Calculated properties

According to WC, Ba2ZnF6 [No. 164] has a volume of 14 A^3/atom. According to r2SCAN meta-GGA, Mg5TeSe4 [No. 71] has a volume of 22 A^3/atom. At the HSE06 hybrid DFT level, SrGa2Se2Te2 [No. 66] shows a volume of 31 A^3/atom. According to DFT-LDA, Ag4SnSb [P4mm] has a volume of 19 A^3/atom. According to PET-MAD-S 1.6 (machine-learned potential), CSi3 [No. 8] has a volume of 14 A^3/atom. According to PET-OMAD-S+D3(BJ) (machine-learned potential), NS2O [No. 2] (at 4 GPa) has a volume of 14 A^3/atom. According to PET-MAD-S 1.6 (machine-learned potential), SrV2O6 [No. 12] (at 2 GPa) has a volume of 13 A^3/atom. In experiments on SrV2O6 (Pnma) at ambient pressure, the volume is 12.49 Å³/atom (diffraction). According to SevenNet-l3i5 (machine-learned potential), TiHfIr2 [No. 123] has a volume of 16 A^3/atom.